crystal, space group, system, theory, remark, volume [Å³/atom], experimental value
beta-mercury(II) sulfide, #216, uniaxial strain ε = -1.2% along [111], PET-OMat-S+D3(BJ) (machine-learned potential), -, 25.8, unstrained HgS (F-43m): volume = 25.05 Å³/atom (diffraction)
strontium ruthenium iron oxide (SrRuFeO6), #163, biaxially strained by -1.5% in the (0001) plane, DFT-PBEsol, doubtful, 12.6, -
BeHg2SSe2, #44, -, DFT-HSE06, -, 23.6, -
barium manganese silicide (BaMn2Si2), #139, -, DFT-r2SCAN, doubtful: it relaxed to a cell whose proportions differ from the given one's by over 8%, 20.7, -
vanadium molybdenum silicide (V4MoSi3), #140, -, SevenNet-l3i5 (machine-learned potential), -, 13.5, -
TaPd3 intermetallic, #59, -, DFT-PBEsol, -, 15.0, TaPd3 (I4/mmm): volume = 15.01 Å³/atom (diffraction)
In7PAs4Sb2, #160, biaxially strained by +4.5% in the (10-10) plane, DFT-r2SCAN, -, 31.7, -
In5AlP4As2, P3m1, +1% biaxial strain in the (11-20) plane, GFN1-xTB (tight binding), -, 26.2, -
ordered Zr0.5Ti2.5S4, #65, uniaxial strain ε = +1.5% along [001], MACE-MPA-0 (machine-learned potential), -, 17.0, -
Co3Si, P63/mmc, -3% uniaxial strain along [1-100], GFN1-xTB (tight binding), -, 10.4, -
Rh3Pt4 intermetallic, #71, uniaxial strain ε = -2.4% along [001], DFT-r2SCAN, -, 14.5, -
CdAlSbSe, #160, -, DFT-PBEsol, -, 28.6, -